We ran GGA-PBEsol on monoclinic HfTi5N6 [C2/m, #12] (under uniaxial strain of -1.6% in the [100] direction) and found that its longest distance from N to its first shell of neighbours is 2.179 Å and its mean transverse strain is 0.389 %.

When monoclinic SnSiO4 [C2, #5] (biaxially strained by +1.5% in the (100) plane) is calculated with GGA-PBE, the volume is 18.8 Å³ per atom.

We ran GGA-PBE on monoclinic Ta2NbCN2 [Pm, #6] (uniaxially strained by +2.25% along [010], zero transverse strain) and found that its density of states within about 0.2 eV of the Fermi level is 0.231 states/eV per atom, its energy relative to the unstrained cell is 11.23 meV/atom and its uniaxial stress, positive in tension is 13.32 GPa.

When rutile-type zirconium dioxide is calculated with HSE06@PBE, the computed smallest direct gap is 5.536 eV. Experiment gives ZrO2 (monoclinic, P21/c) a smallest direct gap of 5.3 eV (electron energy loss spectroscopy).

We ran Stillinger-Weber (force field) on orthorhombic CdZnSeTe [Pmm2, #25] (remark: without LO-TO splitting) and found that its top optical phonon is 301 cm⁻¹.

We ran SevenNet-l3i5 (machine-learned potential) on MgZn3SnO6 [R3m] and found that its shear modulus (Hill average) is 42.78 GPa, its Young's modulus (Hill average) is 115.6 GPa, its elastic constant C11 is 210.8 GPa, its elastic constant C12 is 128.9 GPa, its elastic constant C13 is 94.76 GPa and its elastic constant C33 is 144.2 GPa.

When gamma′-trinickel aluminide (uniaxially strained by +2.4% along [001], zero transverse strain) is calculated with GGA-PBEsol, the mean distance to the nearest neighbour is 2.488 Å, the shortest distance from Al to its first shell of neighbours is 2.488 Å and the longest distance from Al to its first shell of neighbours is 2.518 Å.

We ran PET-OMat-S (machine-learned potential) on monoclinic RuCo6Ni [Pm, #6] and found that its energy of formation is 0.08 eV per atom.